DFT results

Pd1 Pt1 Si2 [Pmc2$_1$, No. 26] ((010) in-plane biaxial strain of +3.6%) was studied in MACE-MPA-0 (machine-learned potential), where its volume equals 15.5 Å³ per atom.

Within MACE-MPA-0 (machine-learned potential), Al4 Ga1 In2 P7 [Imm2, No. 44] ((001) in-plane biaxial strain of -0.5%) is found to have a volume of 22.2 Å³ per atom.

Experimentally, Na (Im-3m) has a volume of 37.98 Å³/atom (78 K, diffraction). Within GGA-PBEsol, sodium [Im$\bar{3}$m, No. 229] is found to have a volume of 36.3 Å³ per atom.

Within r²SCAN, Ag3 Cu3 Sn2 [Pm, No. 6] ((001) in-plane biaxial strain of +0.8%) is found to have a volume of 16.7 Å³ per atom.

Cd1 Sn1 Te2 [R$\bar{3}$m, No. 166] was studied in GGA-PBEsol, where its volume equals 28.9 Å³ per atom.

Within PET-MAD-S 1.6 (machine-learned potential), Cu3 In1 O7 Sr2 [Pmmm, No. 47] (ε_[001] = -1%, uniaxial) is found to have a volume of 12.1 Å³ per atom.

Br1 P1 Zn2 [P3m1, No. 156] was studied in DFT-LDA, where its volume equals 22.3 Å³ per atom.

Within GGA-PBEsol, Au1 Ni2 Sn1 [Cmcm, No. 63] (ε_[100] = +2.4%, uniaxial) is found to have a volume of 14.3 Å³ per atom.

Measurements on AgCl (Fm-3m) find a volume of 21.33 Å³/atom (diffraction). Within SevenNet-0 (machine-learned potential), B1 silver chloride is found to have a volume of 22.2 Å³ per atom.

As measured, NaTl (Fd-3m) has a volume of 25.97 Å³/atom (diffraction). NaTl [Fd-3m] was studied in PBE+D3(BJ), where its volume equals 26.0 Å³ per atom.

Within SevenNet-0 (machine-learned potential), Ba2 O6 Pb1 Ti1 [Fm$\bar{3}$m, No. 225] is found to have a volume of 14.7 Å³ per atom.

Within PBE+D3(BJ), As1 P1 S6 Ta2 [Cm, No. 8] is found to have a volume of 19.8 Å³ per atom.

Within DFT-LDA, Co2 Ni3 Si10 [R$\bar{3}$m, No. 166] is found to have a volume of 12.5 Å³ per atom.

ThSbTe [P4/nmm] was studied in PET-OMat-S (machine-learned potential), where its volume equals 30.2 Å³ per atom.

When unstrained Cu2ZnSiS4 (Pmn21) is measured, the volume is 18.26 Å³/atom (296 K, diffraction). Within PET-OMat-S (machine-learned potential), copper zinc silicon sulfide [Pmn2$_1$, No. 31] ((001) in-plane biaxial strain of -2.4%) is found to have a volume of 17.7 Å³ per atom.

Co1 La1 S3 [R3m, No. 160] (at 4.5 GPa) was studied in GGA-PBE, where its volume equals 17.6 Å³ per atom.